La2CuScSe5 (Cmc21) by r2SCAN → E(VB) − E(VB−1) 0.18 eV
CaSnI<sub>4</sub> (C2/m, monoclinic) by r²SCAN+rVV10 → hole effective mass at 3° from the normal to the ab plane 0.48 m_0, hole effective mass along the b axis 1.0 m_0, effective mass of holes at 3° to the a-axis 1.1 m_0
La8NiAu2 (C2/m) by r2SCAN → n(Au 5d) per atom summed over filled states 9.4, occupied Au 5d band centre relative to E<sub>F</sub> -4.94 eV
MnAl<sub>5</sub> (I4/mcm, tetragonal) by r2SCAN → maximum ρλ over the transport axes 23.4 ×10⁻¹⁶ Ω m²
Co<sub>3</sub>Ga (Pmmn, orthorhombic) by r2SCAN → electric field gradient (EFG) V<sub>zz</sub> at gallium nuclei -0.30 ×10²¹ V/m², η of the EFG at Ga 0.75, unsigned quadrupole coupling constant (QCC) of Ga 1.24 MHz, highest Ga NQR frequency 0.674 MHz
TaCl<sub>5</sub> (tantalum(V) chloride) (C2/m, monoclinic) by r²SCAN+rVV10 → average volume per atom 26.1 Å3/atom [observed: volume 26.38 Å³/atom (193 K, diffraction)]
Ba<sub>2</sub>MgIn<sub>2</sub> (C2/m, monoclinic) by r2SCAN (remark: metallic, and in good metals electrons carry most of the heat) → B/G 1.81, P-wave velocity V<sub>P</sub> 3.04 km s⁻¹, shear wave velocity 1.71 km s⁻¹, average speed of sound 1.91 km s⁻¹, θ<sub>Debye</sub> 171 K, minimal lattice thermal conductivity (k<sub>min</sub>) 0.33 W/(m K)
YScSbTe (R3m) by r²SCAN+rVV10 → Y local moment 0.16 μB, Sc local moment 0.08 μB
NaFeW<sub>2</sub>O<sub>8</sub> (sodium iron double tungstate) (P2/c, monoclinic) by r²SCAN+U → electric field gradient (EFG) V<sub>zz</sub> at sodium nuclei -0.73 ×10²¹ V/m², η of the EFG at Na 0.00, unsigned quadrupole coupling constant (QCC) of Na 1.85 MHz, highest Na NQR frequency 0.923 MHz, electric field gradient (EFG) V<sub>zz</sub> at iron nuclei -2.66 ×10²¹ V/m², η of the EFG at Fe 0.91
Zr<sub>3</sub>PtAl<sub>3</sub>Ge<sub>2</sub> (P-62m, hexagonal) by r2SCAN → electric field gradient (EFG) V<sub>zz</sub> at zirconium nuclei -2.49 ×10²¹ V/m², η of the EFG at Zr 0.53, unsigned quadrupole coupling constant (QCC) of Zr 10.6 MHz, highest Zr NQR frequency 3.02 MHz, electric field gradient (EFG) V<sub>zz</sub> at aluminum nuclei -1.76 ×10²¹ V/m², η of the EFG at Al 0.06
FeSn2 (Fddd), 119Sn Mössbauer spectrum by r2SCAN → average isomer shift relative to CaSnO<sub>3</sub> or SnO<sub>2</sub> 2.27 mm/s
CsRbAuCl (R3m, rhombohedral) by r²SCAN+rVV10 → mean Bader charge on cesium atoms 0.81 e, mean Bader charge on rubidium atoms 0.82 e, mean Bader charge on gold atoms -0.78 e, mean Bader charge on chlorine atoms -0.85 e
Ba<sub>8</sub>Pd<sub>2</sub>Pt<sub>3</sub> (C2/m, monoclinic) by r2SCAN → orbital-resolved DOS at E<sub>F</sub> for Ba 5d (eV⁻¹ per Ba atom) 0.39, orbital-resolved DOS at E<sub>F</sub> for Pd 4d (eV⁻¹ per Pd atom) 0.043, orbital-resolved DOS at E<sub>F</sub> for Pt 5d (eV⁻¹ per Pt atom) 0.043
TiNiGe (Pnma, orthorhombic) by r2SCAN → n(Ti 3d) per atom summed over filled states 2.9, occupied Ti 3d band centre relative to E<sub>F</sub> -1.99 eV, n(Ni 3d) per atom summed over filled states 8.9, occupied Ni 3d band centre relative to E<sub>F</sub> -2.36 eV, n(Ge 4s) per atom summed over filled states 1.4, occupied Ge 4s band centre relative to E<sub>F</sub> -9.65 eV
Sr<sub>2</sub>Cu(AsO<sub>4</sub>)<sub>2</sub> (C2/m, monoclinic) by r2SCAN → B/G 3.12, P-wave velocity V<sub>P</sub> 4.59 km s⁻¹, shear wave velocity 2.18 km s⁻¹, average speed of sound 2.45 km s⁻¹, θ<sub>Debye</sub> 293 K, minimal lattice thermal conductivity (k<sub>min</sub>) 0.80 W/(m K)
Ta5Ga3B (P63/mcm) by r2SCAN → plasma frequency 2.68 eV, RMS Fermi velocity 4.15 ×10⁵ m/s, λ × ρ<sub>0</sub> 29.4 ×10⁻¹⁶ Ω m², lowest plasma frequency ω<sub>p</sub> 2.44 eV, maximum Drude plasma frequency 3.11 eV, electrical resistivity times electron mean free path (ρ·λ) for transport along the best axis 22.5 ×10⁻¹⁶ Ω m²
Zn2InGa9 (P6/mmm) by r2SCAN → small-sphere absorption in water over the 400–700 nm range 4.3 μm²/μm³, small-sphere absorption in water over the 700–1350 nm range 1.2 μm²/μm³
Y3In4Ge (I4/mcm) by r2SCAN → electric field gradient (EFG) V<sub>zz</sub> at indium nuclei 4.77 ×10²¹ V/m², η of the EFG at In 0.84, unsigned quadrupole coupling constant (QCC) of In 89.1 MHz, highest In NQR frequency 14.0 MHz, electric field gradient (EFG) V<sub>zz</sub> at germanium nuclei -2.13 ×10²¹ V/m², η of the EFG at Ge 0.00
ScMgSn<sub>2</sub> (I4/mmm, tetragonal), Mössbauer signal from 119Sn nuclei by r2SCAN → isomer shift at Sn nuclei (CaSnO<sub>3</sub> or SnO<sub>2</sub> standard) 2.09 mm/s, Mössbauer quadrupole splitting of tin 1.36 mm/s, electric field gradient (EFG) V<sub>zz</sub> at tin nuclei -16.4 ×10²¹ V/m², η of the EFG at Sn 0.00
ScNi<sub>2</sub>As<sub>2</sub> (P4/nmm, tetragonal) by r2SCAN → mean Bader charge on scandium atoms 1.63 e, mean Bader charge on nickel atoms -0.23 e, mean Bader charge on arsenic atoms -0.59 e
CaAg2GeSe4 (I222) by r²SCAN+rVV10 → mean Ag Bader volume 21.8 Å3, mean Ca Bader volume 15.3 Å3, mean Ge Bader volume 14.7 Å3, mean Se Bader volume 30.3 Å3
MgTiV(PO4)3 (Cc) by r²SCAN+U → N<sub>v</sub> at 300 K 2.2e+20 cm⁻³, ΔE to next VB (same spin) 0.02 eV, energy offset to the valence-band maximum of the other spin channel 1.86 eV
La<sub>8</sub>AuIn<sub>2</sub> (C2/m, monoclinic) by r2SCAN → bare Drude plasma energy 2.03 eV, minimum unscreened ħω_p over polarizations 1.83 eV, position of the lowest plasmon resonance 11.36 eV, localised surface plasmon Q factor (−ε<sub>1</sub>/ε<sub>2</sub>) for 633 nm light 0.35, absorptance averaged over the solar spectrum in the opaque limit 36 %, visible light transmittance of a 10 nm film 21 %
Mn<sub>2</sub>GaAl (P4/mmm, tetragonal) by r2SCAN → imaginary part of the interband dielectric function at 3 eV 15, imaginary part of the interband dielectric function at 5 eV 8.9